Compound, Space group, experimental value, Method, Volume per atom [Å³/atom]
LuRh3B, "Pm-3m, no. 221", volume 14.16 Å³/atom (diffraction), r²SCAN, 14.2